{"formula": "niobium aluminum antimonide (Nb6AlSb)", "sg": "Pm-3", "case": "(1,1) superlattice", "xc": "OFR2", "enthalpy of formation [eV per atom]": -0.3}
{"formula": "Al2Mg2Si", "sg": "P2/m", "xc": "DFT (LDA)", "D(E) averaged from about 0.4 eV below to about 0.4 eV above E_F [states/eV per atom]": 0.389}
{"formula": "LuScH2Br4", "sg": "P-6m2", "case": "1 + 1 superlattice", "xc": "DFT (LDA)", "directionally averaged hole effective mass (harmonic mean) [mₑ]": 1.297}
{"formula": "Sr2AgHgBi2 intermetallic", "sg": "P3m1", "case": "(1,1) superlattice", "xc": "DFT-HSE06", "enthalpy of formation [eV per atom]": -0.6}
{"formula": "tantalum rhodium antimonide (Ta6RhSb)", "sg": "Pm-3", "case": "(1,1) superlattice", "xc": "DFT-r2SCAN", "mean atomic volume [A^3/atom]": 18}
{"formula": "H2In2SSe", "sg": "P1", "case": "(1,1) superlattice", "xc": "HSE06+D3", "directionally averaged hole effective mass (harmonic mean) [mₑ]": 2.687}
{"formula": "GeNdPt2Si", "sg": "I4mm", "case": "(1,1) superlattice", "xc": "mBEEF", "remark": "doubtful: the cell isn't fully relaxed", "enthalpy of formation [eV per atom]": -0.9}
{"formula": "BaNiPdGa", "sg": "P2/m", "case": "1 + 1 superlattice", "xc": "DFT-r2SCAN", "remark": "doubtful", "unit cell dimension a [Å]": 6.070}
{"formula": "CdTiGa2", "sg": "P4/mmm", "xc": "PBEsol+DMFT", "largest persistent d-electron local moment in the paramagnet [Bohr magnetons]": 0.152, "highest instantaneous on-site magnetic moment of the d electrons [Bohr magnetons]": 1.679, "m*/m_band": 1.150}
{"formula": "Ba3PtAu8 intermetallic", "sg": "R-3m", "xc": "PET-OMat-S (machine-learned potential)", "mean atomic volume [A^3/atom]": 24}
{"formula": "hafnium gallium germanide (Hf4GaGe)", "sg": "P4/mbm", "case": "(2,2) superlattice", "xc": "DFT-PBEsol", "enthalpy of formation [eV per atom]": -0.6}
{"formula": "YCu4In intermetallic", "sg": "F-43m", "xc": "PET-OMat-S (machine-learned potential)", "enthalpy of formation [eV per atom]": -0.3}
{"formula": "Mo3Mg intermetallic", "sg": "Pm-3n", "xc": "BLYP", "D(E) averaged from about 0.4 eV below to about 0.4 eV above E_F [states/eV per atom]": 0.847}
{"formula": "BaSiGe", "sg": "P2/m", "case": "1 + 1 superlattice", "xc": "DFT-HSE06", "calculated energy band gap [eV]": 0.0}
{"formula": "zinc-blende cadmium(II) selenide", "xc": "Stillinger-Weber (force field)", "G_H [GPa]": 31.25, "aggregate Young's modulus Y (VRH) [GPa]": 78.48, "elastic tensor component C11 [GPa]": 87.50, "elastic tensor component C12 [GPa]": 36.53, "elastic tensor component C44 [GPa]": 35.82, "ν_H": 0.256, "expt.": "CdSe (F-43m): Young's modulus 53 GPa (film, on GaSb (211)B substrate, nanoindentation); CdSe (P63mc): shear modulus 15.3 GPa, Poisson's ratio 0.37"}
{"formula": "calcium zinc cadmium phosphide (Ca2ZnCdP2)", "sg": "P2/m", "case": "(2,2) superlattice", "xc": "DFT-r2SCAN", "mean atomic volume [A^3/atom]": 23}
{"formula": "yttrium titanium oxide (Y3TiO)", "sg": "Pm-3m", "xc": "DFT-r2SCAN", "D(E) averaged from about 0.4 eV below to about 0.4 eV above E_F [states/eV per atom]": 0.852, "spin polarization P close to the Fermi level [%]": -6.92}
{"formula": "LaCuAuGa2 intermetallic", "sg": "I-4m2", "xc": "vdW-DF3-opt2", "mean atomic volume [A^3/atom]": 20}
{"formula": "Pd2AgAl intermetallic", "sg": "P4/mmm", "xc": "SevenNet-l3i5 (machine-learned potential)", "enthalpy of formation [eV per atom]": -0.7}
{"formula": "Ta4MoWFe2 intermetallic", "sg": "P4/mmm", "case": "(1,1) superlattice", "xc": "MACE-MPA-0 (machine-learned potential)", "G_H [GPa]": 99.39, "aggregate Young's modulus Y (VRH) [GPa]": 266.0, "elastic tensor component C11 [GPa]": 468.5, "elastic tensor component C12 [GPa]": 176.2, "elastic tensor component C13 [GPa]": 180.5, "elastic tensor component C33 [GPa]": 454.9}
{"formula": "lutetium aluminum oxide (Lu3AlO)", "sg": "Pm-3m", "xc": "MS2", "D(E) averaged from about 0.4 eV below to about 0.4 eV above E_F [states/eV per atom]": 0.625}
{"formula": "B2C2Co4DyLa", "sg": "Amm2", "case": "(1,1) superlattice", "xc": "DFT-PBEsol", "remark": "not the ground state", "La–neighbour distance averaged over the 22 closest atoms [Å]": 3.093}
{"formula": "cubic perovskite lanthanum aluminum oxide", "xc": "DSH", "remark": "doubtful: the result may have an error that comes from the set-up or the analysis", "strong-absorption onset (α = 10 μm⁻¹) [eV]": 6.904, "refractive index n (λ = 193 nm)": 2.415, "193 nm extinction coefficient": 0.002, "expt.": "LaAlO3 (R-3c): refractive index 2 (at 1240 nm, spectroscopic ellipsometry)"}
{"formula": "FeCo4 intermetallic", "sg": "I4/m", "xc": "DFT-r2SCAN", "total magnetic moment per atom [μB/atom]": 2.0, "expt.": "Fe0.2Co0.8 (alloy): saturation moment per atom 1.95 μB"}
{"formula": "boron monoselenide", "case": "2D sheet, 180°-twisted bilayer with Se in the hollow position", "xc": "DFT (LDA)", "electron affinity (EA) [eV]": 3.4}
{"formula": "FeCo2Ga intermetallic", "sg": "Fm-3m", "xc": "WC", "total magnetic moment per atom [μB/atom]": 1.3, "expt.": "saturation moment per atom 1.26 μB"}
{"formula": "B1 zirconium monocarbide", "xc": "PET-MAD-S 1.6 (machine-learned potential)", "G_H [GPa]": 155.4, "aggregate Young's modulus Y (VRH) [GPa]": 374.0, "elastic tensor component C11 [GPa]": 450.6, "elastic tensor component C12 [GPa]": 90.10, "elastic tensor component C44 [GPa]": 140.7, "ν_H": 0.203, "expt.": "shear modulus 170 GPa (single crystal), Young's modulus 400 GPa (298 K), C11 470 GPa (roughly, at room temperature, from phonon dispersion curves), C12 100 GPa (rock salt (B1)), C44 160 GPa (roughly, at room temperature, from phonon dispersion curves), Poisson's ratio 0.2"}
{"formula": "WIr4", "sg": "I4/m", "xc": "DFT-r2SCAN", "calculated energy band gap [eV]": 0.0}
{"formula": "ReSTe", "sg": "F-43m", "xc": "PET-MAD-S 1.6 (machine-learned potential)", "mean atomic volume [A^3/atom]": 21, "expt.": "volume 21.19 Å³/atom (diffraction)"}
{"formula": "SSeZr4", "sg": "C2/m", "xc": "GFN1-xTB (tight binding)", "mean atomic volume [A^3/atom]": 26}
{"formula": "Ag2AsMg2P", "sg": "P4mm", "case": "(3,3) superlattice", "xc": "AM05", "remark": "doubtful: it includes the strain energy of another functional's geometry", "enthalpy of formation [eV per atom]": -0.3}
{"formula": "HNbSe2", "sg": "R3m", "xc": "SevenNet-0+D3(BJ) (machine-learned potential)", "G_H [GPa]": 20.22, "aggregate Young's modulus Y (VRH) [GPa]": 55.62, "elastic tensor component C11 [GPa]": 172.0, "elastic tensor component C12 [GPa]": 126.7, "elastic tensor component C13 [GPa]": 28.10, "elastic tensor component C33 [GPa]": 74.89}